Simulation summary

1. CdCl2 (R-3m), +3% (0001) biaxial strain, out-of-plane dimension fixed: PBE+D3 calculated band gap 3.2 eV; vs experiment: unstrained CdCl2 (R-3m): band gap = 6.4 eV (single crystal, near-normal-incidence reflectance)
2. TaNbAsP (Pc), +1.6% (010) biaxial strain, out-of-plane dimension fixed: DFT (PBE) (remark: doubtful: the gap is so narrow that the bands may be crossed or inverted) calculated band gap 0.0 eV
3. Al3GaAs4 (P-43m), under biaxial strain of +4.5% in the (111) plane: HSE06 hybrid DFT calculated band gap 1.2 eV; vs experiment: unstrained Ga0.25Al0.75As (alloy, F-43m): band gap = 2.0 eV (300 K, indirect, Schottky barrier photoresponse)
4. Hg2Zn2S3Se (P3m1): HSE06+D3(BJ) calculated band gap 0.8 eV
5. Ti3WGe3Si5 (P2): DFT (PBEsol) calculated band gap 0.0 eV
6. defect chalcopyrite HgGa2S4 (I-4), -1% uniaxial strain along [001]: SCAN calculated band gap 2.1 eV; vs experiment: unstrained HgGa2S4 (I-4): band gap = 2.84 eV
7. WS3 (Pm-3m), under biaxial strain of -2.4% in the (111) plane: TPSS calculated band gap 0.0 eV
8. Mg3ZnS3Se (Pmm2), under biaxial strain of -3% in the (001) plane: GLLB-SC calculated band gap 4.7 eV
9. InB3P2Sb2 (Pm): PBE+D3 calculated band gap 0.0 eV
10. HfZr3O8 (C222): HSE06@PBE calculated band gap 6.0 eV
11. Pb2SSe, freestanding sheet, uniaxially strained by +4% along a shortest lattice vector: HSEsol calculated band gap 1.3 eV
12. Laves phase CsBi2 (Fd-3m): DFT (PBEsol) calculated band gap 0.0 eV; vs experiment: band gap = 0 eV (a metal, no gap)
13. Ba2ZrTiO6 (Amm2): DFT-LDA calculated band gap 2.7 eV; vs experiment: Ba2ZrTiO6 (alloy, Pm-3m): band gap = 3.3 eV (diffuse reflectance)
14. InNbC2 (P63mc), cell parameters taken from InVC2: DFT (PBE) calculated band gap 0.4 eV
15. Ga3AsP2O12 (C2), +1.6% (001) biaxial strain, out-of-plane dimension fixed: HSE06@PBE calculated band gap 5.8 eV
16. BaWO4 (Cmcm): HSE06@PBE calculated band gap 3.8 eV
17. Ni2Ge (P63/mmc), pressurized to 20 GPa: DFT-LDA calculated band gap 0.0 eV
18. Ba2ScNbO6 (C2/m), on the lattice of Ba2NdNbO6: PBEsol0 calculated band gap 4.7 eV
19. ScGaO3 (R3c): GW (G0W0@PBE) calculated band gap 5.2 eV
20. MoSeTe (R3m): PBE0@PBE calculated band gap 1.6 eV
21. SiSn (Cm), +2% biaxial strain in the (001) plane, other dimensions held: PBE0 (remark: doubtful: the step to a band edge, which was taken from another method's bands, may not hold here) calculated band gap 1.1 eV
22. Ta2Ti2Si3Ge (Pm), cell parameters taken from W2Ti2Si3Ge: r2SCAN meta-GGA calculated band gap 0.0 eV
23. InGaSe2 (P-3m1), under biaxial strain of -1.2% in the (0001) plane: DFT-LDA calculated band gap 0.6 eV
24. Cs2Zn3N2Te (P6/mmm): DFT (PBE) calculated band gap 0.4 eV
25. fluorite-type CoSi2, uniaxial strain ε = +1% along [111]: DFT (PBEsol) calculated band gap 0.0 eV
26. Cd3ZnTe2Se2 (Cmm2), uniaxial strain ε = +0.75% along [010]: B3LYP calculated band gap 1.9 eV
27. zinc-blende GaN (F-43m), +1.5% biaxial strain in the (001) plane: GW (G0W0@PBE) calculated band gap 2.4 eV; vs experiment: unstrained GaN (zincblende, F-43m): band gap = 3.27 eV (direct)
28. Cu3ZnO4 (Pm-3m): r2SCAN meta-GGA calculated band gap 0.0 eV
29. Ti3W4 (Fmmm): DFT (PBE) calculated band gap 0.0 eV
30. SiO2 (Pna21), uniaxial strain ε = +1.2% along [010]: HSE06@PBE calculated band gap 7.5 eV; vs experiment: unstrained SiO2 (phase not stated): band gap = 9.0 eV (300 K)
31. spinel Si3N4: DFT (PBEsol) calculated band gap 3.1 eV; vs experiment: band gap = 4.8 eV (c (cubic))
32. Zr2Ti4NbN7 (R-3m), under biaxial strain of +1.5% in the (0001) plane: r2SCAN+rVV10 calculated band gap 0.0 eV